Within hybrid DFT (HSE06), K2NaAsBr2Cl4 [I4/mmm, #139] (remark: without LO-TO splitting) is found to have a maximum zone-center phonon frequency (no LO-TO splitting) of 277 cm^-1.

LiYS2 [P-3m1, #164] was studied in SOGGA (remark: without LO-TO splitting), where its maximum zone-center phonon frequency (no LO-TO splitting) equals 386 cm^-1.

kesterite-type Cu2ZnSnS4 (+3% uniaxial strain along [001], other dimensions held) was studied in SevenNet-l3i5 (machine-learned potential) (remark: without LO-TO splitting), where its maximum zone-center phonon frequency (no LO-TO splitting) equals 303 cm^-1. Experimentally, unstrained Cu2ZnSnS4 (I-4) has a highest zone-centre phonon of 352 cm⁻¹ (single crystal, polarised Raman scattering).

Within DFT-PBEsol, BaSnN2 [P4/nmm, #129] (remark: without LO-TO splitting) is found to have a maximum zone-center phonon frequency (no LO-TO splitting) of 631 cm^-1.

Within PET-OMat-S (machine-learned potential), BaCaO2 [P4/mmm, #123] (remark: without LO-TO splitting) is found to have a maximum zone-center phonon frequency (no LO-TO splitting) of 352 cm^-1.

KCa2InBr6 [R3, #146] was studied in DFT-PBEsol (remark: without LO-TO splitting), where its maximum zone-center phonon frequency (no LO-TO splitting) equals 199 cm^-1.

NaMg2AlTe4 [I-42m, #121] was studied in DFT-PBEsol (remark: without LO-TO splitting), where its maximum zone-center phonon frequency (no LO-TO splitting) equals 310 cm^-1.

CaNiAlSi2 [I-4m2, #119] was studied in DFT (r2SCAN) (remark: without LO-TO splitting), where its maximum zone-center phonon frequency (no LO-TO splitting) equals 427 cm^-1.

Within DFT-PBEsol, RaPbSO6 [P312] (remark: without LO-TO splitting) is found to have a maximum zone-center phonon frequency (no LO-TO splitting) of 688 cm^-1.

Within PET-OMat-S (machine-learned potential), Ga7N2P4As [R3m, #160] (remark: without LO-TO splitting) is found to have a maximum zone-center phonon frequency (no LO-TO splitting) of 568 cm^-1.

Within hybrid DFT (HSE06), rock-salt YN [Fm-3m] (remark: without LO-TO splitting) is found to have a maximum zone-center phonon frequency (no LO-TO splitting) of 205 cm^-1.

La5YIn2N2 [I4/mmm, #139] was studied in hybrid DFT (HSE06) (remark: without LO-TO splitting), where its maximum zone-center phonon frequency (no LO-TO splitting) equals 373 cm^-1.

Ga2AlAsSb2 [P3m1, #156] (+0.75% uniaxial strain along [0001]) was studied in DFT (r2SCAN) (remark: without LO-TO splitting), where its maximum zone-center phonon frequency (no LO-TO splitting) equals 329 cm^-1.

Within hybrid DFT (HSE06), Rh2AgIn3 [P4/mmm, #123] (remark: without LO-TO splitting) is found to have a maximum zone-center phonon frequency (no LO-TO splitting) of 178 cm^-1.

stishovite (SiO2) [P42/mnm] (-3% uniaxial strain along [100]) was studied in DFT-PBEsol (remark: without LO-TO splitting), where its maximum zone-center phonon frequency (no LO-TO splitting) equals 943 cm^-1. Experimentally, unstrained SiO2 (P42/mnm) has a highest zone-centre phonon of 966.2 cm⁻¹ (Raman).

K3CrMo2O6 [C2/m, #12] was studied in PET-OMat-S (machine-learned potential) (remark: not the ground state; doubtful: it relaxed to a cell whose proportions differ from the given one's by over 8%; without LO-TO splitting), where its maximum zone-center phonon frequency (no LO-TO splitting) equals 493 cm^-1.